Crystal & Symmetry & System & Theory & Remark & Highest optical phonon frequency at Γ [cm⁻¹] & observed \\
\hline
ZrS2 & R-3m & - & optB88-vdW & without LO-TO splitting & 315 & ZrS2 (P-3m1): highest zone-centre phonon 335 cm⁻¹ (Raman at room temperature) \\
Ru3Zn & #187 & +2% biaxial strain in the (10-10) plane & DFT (r2SCAN) & without LO-TO splitting & 258 & - \\
TiNbMoCu & F-43m & +1% biaxial strain in the (001) plane, other dimensions held & PET-MAD-S 1.6 (machine-learned potential) & without LO-TO splitting & 231 & - \\
NaAlI4 & I-4 & - & N12 & without LO-TO splitting & 336 & - \\
Ga4As2BiP & #82 & +1.6% biaxial strain in the (110) plane & PET-OMat-S (machine-learned potential) & without LO-TO splitting & 299 & - \\
FrRuF6 & R-3m & - & hybrid DFT (HSE06) & without LO-TO splitting & 670 & - \\
BaCu2P2 & #139 & - & PET-OMAD-S (machine-learned potential) & without LO-TO splitting & 286 & - \\
MgZrPd2 & #225 & - & hybrid DFT (HSE06) & without LO-TO splitting & 261 & - \\
CsRbLi2Sn2S4 & #8 & - & DFT (r2SCAN) & without LO-TO splitting & 445 & - \\
ZrGeO4 & I41/a & at 5 GPa & PET-OMAD-S (machine-learned potential) & without LO-TO splitting & 782 & ZrGeO4 (I41/a) at ambient pressure: highest zone-centre phonon 802 cm⁻¹ (powder, Raman spectroscopy) \\
MnVF6 & #148 & - & DFT (PBEsol) & without LO-TO splitting & 514 & - \\
TaMo2Si2C5 & #156 & - & hybrid DFT (HSE06) & without LO-TO splitting & 827 & - \\
YZrBi & P4/nmm & - & SevenNet-0 (machine-learned potential) & without LO-TO splitting & 150 & - \\
Ti3Mo3PtAl & #146 & - & EAM (force field) & without LO-TO splitting & 376 & - \\
Ti2Cr & #63 & -1.5% biaxial strain in the (001) plane & DFT (PBEsol) & without LO-TO splitting & 280 & - \\
Ti3Co2In3 & #189 & - & DFT (PBEsol) & without LO-TO splitting & 263 & - \\
Sr2Au & Cmce & - & PET-MAD-S 1.6 (machine-learned potential) & without LO-TO splitting & 113 & - \\
TiIrRhIn & #119 & +0.5% biaxial strain in the (001) plane & DFT (r2SCAN) & without LO-TO splitting & 237 & - \\
KNaYScSe4 & #10 & - & DFT (r2SCAN) & without LO-TO splitting & 250 & - \\
InAlPSb & R3m & +1.2% uniaxial strain along [1-100] & DFT (PBEsol) & doubtful: differences from other cells or methods may come from unequal k-meshes, smearings or other settings; without LO-TO splitting & 419 & - \\
NaLiBe2Sb2 & #164 & +3.6% uniaxial strain along [11-20], other dimensions held & AM05 & without LO-TO splitting & 464 & - \\
MoSi2-type Au2Al & - & +0.5% biaxial strain in the (001) plane & DFT (PBEsol) & without LO-TO splitting & 195 & - \\
Hf2TiS3Se3 & #156 & - & rVV10 & without LO-TO splitting & 314 & - \\
Sc2InAlN4 & #8 & - & DFT (PBEsol) & without LO-TO splitting & 645 & - \\